First-principles data

KIBr6 (C2/m), Ba substituting for K, 1 in 4 by MS-PBEl → calculated widest band gap in the vicinity of the Fermi level 0.912 eV, calculated ε(lowest unoccupied) − ε(highest occupied) 0.000 eV
B6P5As (Cm), neutral point defect Va_P (site 1 of 5), calculated in a cell of 24 atoms by HSE (remark: doubtful: the cell, or its vacuum, may be too small for this result) → calculated widest band gap in the vicinity of the Fermi level 1.564 eV, calculated ε(lowest unoccupied) − ε(highest occupied) 1.564 eV
calcium pyroniobate (Ca2Nb2O7) (Fd-3m) by DD-RSH-CAM → calculated widest band gap in the vicinity of the Fermi level 3.762 eV, calculated ε(lowest unoccupied) − ε(highest occupied) 3.762 eV [measured: Ca2Nb2O7 (phase not stated): band gap 4.3 eV (powder)]
potassium manganese chloride (KMnCl3) (P21/m), neutral point defect Mn_i, calculated in a cell of 30 atoms by HSE (remark: not the ground state) → calculated widest band gap in the vicinity of the Fermi level 1.759 eV, calculated ε(lowest unoccupied) − ε(highest occupied) 1.200 eV, net spin magnetization integrated over the cell 33 μB, largest local spin magnetic moment μ_spin 4.512 μB
ordered K1.5Na0.5SO4 (P-3m1), neutral point defect Va_S, calculated in a cell of 28 atoms by HSE06@PBE (remark: doubtful) → calculated widest band gap in the vicinity of the Fermi level 3.216 eV
Na6WP4 (P63mc), point defect As_P (7-fold site), 1 of 16 replaced by r²SCAN → calculated widest band gap in the vicinity of the Fermi level 1.486 eV, calculated ε(lowest unoccupied) − ε(highest occupied) 1.486 eV
ordered Mg0.5Hg0.5Se (P1), point defect Au_Hg (site 2 of 2), with 25% gold by HSE → calculated widest band gap in the vicinity of the Fermi level 0.924 eV, calculated ε(lowest unoccupied) − ε(highest occupied) 0.924 eV, net spin magnetization integrated over the cell 1 μB, largest local spin magnetic moment μ_spin 0.325 μB
ordered Mg0.5Zn0.5GaAlO4 (Imm2), neutral point defect Ga_Al, calculated in a cell of 28 atoms by HSE → calculated widest band gap in the vicinity of the Fermi level 5.312 eV, calculated ε(lowest unoccupied) − ε(highest occupied) 5.312 eV
rhombohedral Bi2Te3 (R-3m) by HSE → calculated widest band gap in the vicinity of the Fermi level 0.967 eV, calculated ε(lowest unoccupied) − ε(highest occupied) 0.967 eV [measured: band gap 0.17 eV (rhombohedral tetradymite)]
Cd3Zn4Te7 (R3m) by r2SCAN+D3(BJ) → calculated widest band gap in the vicinity of the Fermi level 1.258 eV, calculated ε(lowest unoccupied) − ε(highest occupied) 1.258 eV
H8CdC4N6S4 (P-1), neutral point defect S_i, calculated in a cell of 46 atoms by HSE06+D3(BJ) → calculated widest band gap in the vicinity of the Fermi level 3.426 eV, calculated ε(lowest unoccupied) − ε(highest occupied) 3.426 eV
CuAl3P2Se2 (P-4m2), point defect Sn_P, 1 of 8 replaced by WC → calculated widest band gap in the vicinity of the Fermi level 0.566 eV, calculated ε(lowest unoccupied) − ε(highest occupied) 0.000 eV
RbBeCl3 (C2/m) by evGW0@r2SCAN → calculated widest band gap in the vicinity of the Fermi level 8.690 eV, calculated ε(lowest unoccupied) − ε(highest occupied) 8.690 eV
In4Ga2P3As3 (P-4m2) by HSE → calculated widest band gap in the vicinity of the Fermi level 1.059 eV, calculated ε(lowest unoccupied) − ε(highest occupied) 1.059 eV
Na3PuO4 (Fmmm), point defect Ce_Pu, 1 of 4 replaced by HISS (remark: doubtful) → calculated widest band gap in the vicinity of the Fermi level 2.089 eV
Mg7AuC12 (Cm), far pair by PBE0 → calculated widest band gap in the vicinity of the Fermi level 1.923 eV, calculated ε(lowest unoccupied) − ε(highest occupied) 1.923 eV
WMoSe3Te (P-3m1) by vdW-DF-cx → calculated widest band gap in the vicinity of the Fermi level 0.758 eV, calculated ε(lowest unoccupied) − ε(highest occupied) 0.758 eV
4H-zinc sulphide by GLLB-SC → calculated widest band gap in the vicinity of the Fermi level 3.575 eV, calculated ε(lowest unoccupied) − ε(highest occupied) 3.575 eV [measured: band gap 3.85 eV (4H)]
alpha-strontium metasilicate, point defect Sc_Sr (site 1 of 2), 1 of 6 replaced by GW (G0W0 from r2SCAN) → calculated widest band gap in the vicinity of the Fermi level 5.569 eV, calculated ε(lowest unoccupied) − ε(highest occupied) 1.399 eV
NaBi2TaO6 (R3) by RS-DDH → calculated widest band gap in the vicinity of the Fermi level 4.652 eV, calculated ε(lowest unoccupied) − ε(highest occupied) 4.652 eV
ordered Cd0.5Zn0.5Se0.75Te0.25 (Pm), point defect As_Se (site 5 of 6), 1 of 12 replaced by HSE (remark: doubtful: a missing or small moment may come from starting with too little spin, or none) → calculated widest band gap in the vicinity of the Fermi level 0.834 eV, net spin magnetization integrated over the cell 0.000 μB, largest local spin magnetic moment μ_spin 0.000 μB
Rb2N3I (P4/mbm) by r2SCAN0 → calculated widest band gap in the vicinity of the Fermi level 6.292 eV, calculated ε(lowest unoccupied) − ε(highest occupied) 6.292 eV
stannite Cu2ZnGeS4 (I-42m), Au substituting for Ge, 1 in 4 by r2SCAN+rVV10 → calculated widest band gap in the vicinity of the Fermi level 0.443 eV, calculated ε(lowest unoccupied) − ε(highest occupied) 0.000 eV [measured: undoped Cu2ZnGeS4 (stannite, I-42m): band gap 2.25 eV (300 K, direct)]
Al6AsSb5 (Cm), point defect P_Sb (site 4 of 5), 1 of 30 replaced by r²SCAN → calculated widest band gap in the vicinity of the Fermi level 1.314 eV, calculated ε(lowest unoccupied) − ε(highest occupied) 1.314 eV